[PBEsol] AuAg3, (111) surface slab, about 9 Å thick, with tin in place of the outermost gold (remark: doubtful): density of states N(E) averaged over approximately EF ± 0.2 eV = 0.247 states/eV per atom
[LDA] (11-20)-oriented CdSnTe2 surface (R-3m), 8.6 Å thick layer: vacuum work function = 4.58 eV
[PBEsol] ZnSiN2 (R3m): lattice constant a = 3.061 Å, c = 15.47 Å
[LDA] ReMoS4 (C2/m), freestanding sheet, thickness 1 layer (remark: doubtful: it includes the strain energy of another functional's geometry): ΔHf = -0.77 eV per atom
[WC] (11-20)-oriented PbCd surface (P-6m2), 6.8 Å thick layer (remark: doubtful): density of states N(E) averaged over approximately EF ± 0.2 eV = 0.346 states/eV per atom
[LDA] CrBr3 (R-3), freestanding sheet, 2 layers thick: ionization energy = 6.24 eV
[revPBE] In, (111) surface slab, approximately 9 Å thick (remark: doubtful): density of states N(E) averaged over approximately EF ± 0.2 eV = 0.379 states/eV per atom
[PBEsol] (010)-oriented NbTaP2 surface (Pmm2), 8.3 Å thick layer: average nearest-neighbor distance ⟨dNN⟩ = 2.460 Å, distance between the top and bottom atomic planes of the slab = 6.603 Å, minimum interatomic distance = 2.375 Å
[HSE06@PBE] (010)-oriented monoclinic KO3Cl surface, 11.2 Å thick layer: theoretical band gap Eg = 6.89 eV [measured: bulk KO3Cl (P21/m): band gap 8.0 eV (reflection and photoemission yield spectra)]
[EAM (force field)] (110)-oriented NiCoFe2 surface (Pmmm), 4.0 Å thick layer (remark: doubtful: the cell's symmetry or starting geometry may have kept it from a lower structure): surface energy = 1.65 J m⁻²
[PBE] Al3AsSb2 (P3m1), point defect V_Al^0 (site 3 of 6), 48-site supercell: mean radial shift ⟨Δr⟩ of the defect's first neighbours (negative if inward) = -0.219 Å, largest displacement of a host atom = 0.261 Å
[PBE] (100)-oriented Ni3Pd2 surface (C2/m), 3.7 Å thick layer: magnetization M = 0.64 μB/atom
[PBEsol] pyrite-type Bi2Pt: ρ = 13.37 g/cm3, average nearest-neighbor distance ⟨dNN⟩ = 2.780 Å, lattice constant a = 6.728 Å, Bi–neighbour distance averaged over the 4 closest atoms = 2.843 Å [measured: density 13.526 g/cm³ (pyrite, 298 K), a = 6.697 Å (293 K, X-ray powder diffraction)]
[r2SCAN] AlGaB4N6 (Cm), point defect V_N^0 (site 4 of 6), 36-site supercell: mean radial shift ⟨Δr⟩ of the defect's first neighbours (negative if inward) = 0.175 Å, largest displacement of a host atom = 0.573 Å
[PET-OMAD-S (machine-learned potential)] Re3MoS4Te4 (R3m), point defect Mo_Te^0 (next to 3 Re), supercell size: 48 atoms, reference: pure elements: defect formation energy = 3.28 eV
[PBEsol] Ge5Si3 (P3m1), point defect Ga_Ge (site 4 of 5), 1/45 substitution (remark: doubtful: it includes the strain energy of another functional's geometry): energy of substitution = 0.16 eV
[r2SCAN] Sn2Pt3PdTi4Si2 (Cmm2): volume per atom = 18.3 Å3/atom
[PBE] CdMg5 (C2/m): bulk modulus K = 39 GPa
[PBE+D3(BJ)] InGaS2 (P63mc), sheet, 2 layers: average nearest-neighbor distance ⟨dNN⟩ = 2.446 Å, thickness d from the bottommost to the topmost atom = 12.90 Å, average layer spacing d_avg = 7.952 Å
[PBE+D3(BJ)] ZrSSe (P3m1), freestanding sheet, thickness 1 layer: cleaving energy = 0.43 J m⁻²
[PBE] In2SeS, freestanding sheet (remark: doubtful): ionization energy = 6.24 eV
[PBEsol] CoPtPdNi (P4mm), (110) surface, 7.5 Å film: magnetization M = 0.80 μB/atom
[LDA] (001)-oriented β-FeB surface (Pnma), 8.0 Å thick layer: density of states N(E) averaged over approximately EF ± 0.2 eV = 0.650 states/eV per atom, spin polarization near EF = -36.17 %, maximum local spin moment = 2.285 μB
[LDA] (001)-oriented rocksalt YN surface, 14.6 Å thick layer (remark: doubtful: the gap is so narrow that the bands may be crossed or inverted): theoretical minimum direct energy gap = 0.138 eV [measured: bulk YN (Fm-3m): smallest direct gap 1.45 eV (powder, optical absorption edge)]